Crystal & Symmetry & Case & Method & Remark & Result & experiment \\
\hline
lutetium(III) oxide (Lu$_2$O$_3$) & Cmcm & -3% biaxial strain in (010), no Poisson relaxation & HSE06 hybrid DFT & - & computed smallest direct gap 4.144 eV; 50th-percentile optical transition energy 11.34 eV & unstrained Lu2O3 (Ia-3): band gap = 5.79 eV (optical spectra) \\
Cu$_3$AsS$_4$ & Pmc2$_1$ & - & PET-OMAD-S (machine-learned potential) & - & incompressibility 71 GPa & - \\
Sc$_2$InS & R$\bar{3}$m & - & r2SCAN meta-GGA & - & a-axis length 3.572 Å; c lattice constant 22.68 Å; density 4.708 g cm⁻³; average nearest-neighbour interatomic distance 2.679 Å; min. S–1NN distance 2.546 Å; maximum first-shell S–neighbour separation r$_{max}$ 2.546 Å & - \\
CB$_4$Cl$_6$O & R3m & - & TASK & doubtful & conduction-band effective mass 6.11 m_e & - \\
KTlAu$_2$I$_4$ & I222 & - & HSE06 hybrid DFT & - & conduction-band effective mass 0.80 m_e & - \\
AuAgF$_5$ & P$\bar{1}$ & - & r2SCAN meta-GGA & - & volume per atom 15.2 Å^3/atom & - \\
SrCu$_2$SiS$_4$ & P$\bar{4}$2c & - & r2SCAN meta-GGA & - & computed smallest direct gap 1.063 eV & SrCu2SiS4 (P31): smallest direct gap = 3.4 eV (powder, diffuse reflectance) \\
Sr$_2$Cu$_2$MgO$_2$Se$_2$ & I4/mmm & - & GAM & - & formation enthalpy -1.32 eV per atom & - \\
InGeP & R3m & - & r2SCAN meta-GGA & doubtful & volume per atom 23.1 Å^3/atom & - \\
Ti$_2$Se$_3$Te & P$\bar{6}$m2 & uniaxially strained by -2.4% along [0001] & r2SCAN+D3(BJ) & - & a-axis length 3.552 Å; c lattice constant 25.15 Å; density 5.563 g cm⁻³; average nearest-neighbour interatomic distance 2.620 Å; min. Te–1NN distance 2.737 Å; maximum first-shell Te–neighbour separation r$_{max}$ 2.737 Å & - \\
Co2B3 & P63/mmc & - & r2SCAN meta-GGA & - & volume per atom 7.9 Å^3/atom & - \\
UPdPt$_4$ & F$\bar{4}$3m & - & PBEsol+SOC & - & average DOS within approximately ±0.2 eV of the Fermi level 1.254 states/eV per atom & - \\
La4AlSbSe2 & P2/m & - & SevenNet-l3i5 (machine-learned potential) & - & incompressibility 55 GPa & - \\
C18H10Te2 & P21/c & - & HSE06+D3(BJ) & - & volume per atom 11.3 Å^3/atom & - \\
Hf$_2$SnSSe$_5$ & P3m1 & +2% biaxial strain in (0001), no Poisson relaxation & r2SCAN+D3(BJ) & - & conduction-band effective mass 0.48 m_e & - \\
V2WO8 & P1 & Cm order with 20% unlike pairs & GGA-PBEsol & - & computed energy band gap 1.00 eV & - \\
AgCu$_3$Zn$_4$ & P4/mmm & - & GGA-PBEsol & - & formation enthalpy -0.07 eV per atom & - \\
Hf$_4$Pt$_4$InGaSb$_2$ & I$\bar{4}$ & - & r2SCAN meta-GGA & - & formation enthalpy -1.07 eV per atom & - \\
Mn$_2$Au$_5$ & C2/m & spin-polarized, FM & GGA-PBEsol & - & volume per atom 16.4 Å^3/atom & Mn2Au5 (C2/m): volume = 16.67 Å³/atom (diffraction) \\
fcc Ar & Fm-3m & at 2 GPa & DD-r2SCANH & - & computed smallest direct gap 14.14 eV & Ar (Fm-3m) at ambient pressure: band gap = 14.16 eV (limit of the j=3/2 exciton series) \\
Rb$_3$CoH$_6$ & Fm$\bar{3}$m & - & HSE06 hybrid DFT & - & a-axis length 8.542 Å; density 3.425 g cm⁻³; average nearest-neighbour interatomic distance 1.981 Å; min. H–1NN distance 1.566 Å; maximum first-shell H–neighbour separation r$_{max}$ 1.566 Å & - \\
HfMo$_5$ & Cmmm & - & DFT-LDA & - & computed energy band gap 0.00 eV & - \\
Cd$_3$ZnSTeSe$_2$ & Amm2 & - & PET-OMAD-S (machine-learned potential) & - & incompressibility 50 GPa & - \\
Ta$_5$Ga$_3$ & I4/mcm & (110) biaxial strain, ε = -0.8% & GGA-PBEsol & - & average DOS within approximately ±0.4 eV of the Fermi level 0.584 states/eV per atom; E(ε) − E(0) 2.665 meV/atom; mean biaxial stress (tension positive) -3.211 GPa & - \\
CrZnO$_2$ & R$\bar{3}$m & constrained to the MoZnO$_2$ lattice & GGA-PBEsol & - & computed energy band gap 0.00 eV & - \\
Co4Pt5In & P4/mmm & - & GGA-PBEsol & - & minimum optical phonon frequency ω$_{min}$ at the Γ point (imaginary modes negative) 38.93 cm⁻¹ & - \\
Fr$_2$AsOF$_5$ & I4mm & under 3 GPa & B3LYP & - & computed smallest direct gap 5.506 eV & - \\
stishovite (silicon dioxide) & P4$_2$/mnm & - & GGA-PBEsol & - & density 4.228 g cm⁻³; average nearest-neighbour interatomic distance 1.768 Å; a-axis length 4.194 Å; c lattice constant 2.683 Å; ⟨d$_{NN}$⟩ (Si site, 6-fold coordination) 1.783 Å & density = 4.2874 g/cm³ (stishovite, 298 K, X-ray diffraction), a = 4.173, c = 2.672 Å (stishovite, quenched from high pressure, X-ray diffraction) \\
Co4PtNi & Pmm2 & - & r2SCAN meta-GGA & - & average DOS within approximately ±0.2 eV of the Fermi level 0.870 states/eV per atom; electron spin polarization in an energy window around E$_F$ -66.60 %; maximum site-projected spin moment 2.046 Bohr magnetons & - \\
Na2Cd2PSb & R3m & - & PET-OMat-S (machine-learned potential) & - & stiffness matrix element C44 20.01 GPa; VRH Poisson's ratio 0.300; polycrystalline longitudinal sound velocity 3.564 km s⁻¹; speed of sound (shear waves, polycrystal) 1.906 km s⁻¹; Θ$_D$ (elastic) 214.9 K & - \\
YPtPO & P4/nmm & - & AM05 & - & average DOS within approximately ±0.2 eV of the Fermi level 0.358 states/eV per atom & - \\
Hf5W2 & R-3m & - & r2SCAN meta-GGA & - & density 14.86 g cm⁻³; average nearest-neighbour interatomic distance 2.848 Å; a-axis length 4.849 Å; c lattice constant 20.74 Å; ⟨d$_{NN}$⟩ (Hf site, 8-fold coordination) 2.990 Å & - \\